Calculated properties

## ordered Hf0.25Zr0.75SnSe4, two-dimensional crystal
PBE results
work function: 5.83 eV

## (001)-oriented monoclinic KS2Sb surface in No. 15, film 11.9 angstroms in thickness
PBEsol results
calculated smallest direct gap: 1.123 eV
measured: bulk KS2Sb (C2/c): band gap 1.67 eV (polycrystal, 300 K, database entry flagged as not calculated)

## rhombohedral CGe6Si7 in No. 160
LDA results
density of states within about 0.4 eV of the Fermi level: 0.075 states/eV per atom

## trigonal CHfN2Zr2 in No. 156, H_i^{0}, 24-atom cell, μi = μi(pure element)
PBEsol results
remark: doubtful: it includes the strain energy of another functional's geometry
formation energy: 1.17 eV

## monoclinic ordered Hf0.5TiZr1.5N2 in No. 8
PET-OMat-S (machine-learned potential) results
volume: 13.5 Å³/atom

## In6PAs5 in Cm, neutral As vacancy (site 2 of 5), 36-atom cell
r2SCAN results
mean outward shift of the defect site's first shell of neighbours: -0.289 Å
largest shift of a host atom: 0.682 Å

## trigonal SeTe5Zn6 in No. 156, Vac_Te^{0} (site 4 of 5), supercell of 36 atoms
PBEsol results
mean outward shift of the defect site's first shell of neighbours: -0.435 Å
largest shift of a host atom: 0.834 Å

## SiO2 in Pna21, (010) surface, 7.1 Å film
PBEsol results
remark: doubtful: it includes the strain energy of another functional's geometry
surface energy: 2.01 J/m2
measured: SiO2 (phase not stated): mean surface energy 0.307 J/m² (silica)

## (11-20)-oriented rhombohedral CIn2O surface in No. 160, film 5.5 angstroms in thickness
r2SCAN results
remark: doubtful: it includes the strain energy of another functional's geometry
surface energy: 1.10 J/m2

## rhombohedral ordered GeTe0.25Se0.75 in No. 160, P_Te, 1 out of 4
PET-OMat-S (machine-learned potential) results
substitution energy: 0.37 eV

## (111)-oriented cubic Pt3V surface in No. 221, film 9.1 angstroms in thickness
r2SCAN results
calculated band gap: 0.00 eV

## trigonal ordered MoS0.5SeTe0.5 in No. 156
PBE+D3(BJ) results
calculated widest gap near the Fermi level: 0.359 eV
calculated gap between filled and empty levels: 0.359 eV

## orthorhombic Ag2AsClTl2 in No. 31
PBE results
volume: 29.1 Å³/atom

## orthorhombic ordered TiGa0.5Al0.5 in No. 65, Vac_Al^{0}, +0.75% biaxial strain in the (100) plane ({100} in the parent tetragonal cell), 32-atom supercell, referenced to the pure elements
PET-OMat-S (machine-learned potential) results
formation energy: 2.36 eV

## Au2Y3, (100) surface slab, around 8 angstroms thick, outermost gold swapped out for platinum
r2SCAN results
calculated band gap: 0.00 eV

## NiPt, (110) surface slab, film thickness ~8 Å, {100}-oriented with respect to the parent cubic axes, Cu in place of the outermost Pt
PBE results
density of states within about 0.2 eV of the Fermi level: 1.487 states/eV per atom
spin polarisation near the Fermi level: -67.99 %
largest spin moment on one atom: 0.669 μB

## orthorhombic MgPtZn in No. 74
PBEsol results
density of states within about 0.4 eV of the Fermi level: 0.288 states/eV per atom

## monoclinic ordered Hf0.5Ti0.5Si2 in No. 12
r2SCAN results
formation energy: -0.54 eV/atom

## CdZnTe2 in I-42d, (110) surface, 6.7 Å film
PBE results
electron affinity: 3.57 eV

## ordered Hf0.5Zr0.5SSe, two-dimensional crystal
AM05 results
electron affinity: 5.32 eV

## rhombohedral Al2LaO6Y in No. 155, Vac_Y^{0}, supercell of 40 atoms
PBEsol results
net spin moment of the cell: 2.943 μB
largest spin moment on one atom: 0.250 μB

## Cs2AgAuI3Cl3 in Fmm2
MACE-MPA-0+D3(BJ) (machine-learned potential) results
volume: 35.7 Å³/atom

## (010)-oriented orthorhombic MoTi surface in No. 65, film 6.9 angstroms in thickness
r2SCAN results
surface energy: 2.35 J/m2

## monoclinic AlCu2O4Sc in No. 10, Vac_Sc^{0}, supercell of 32 atoms
PBE results
calculated gap between filled and empty levels: 0.000 eV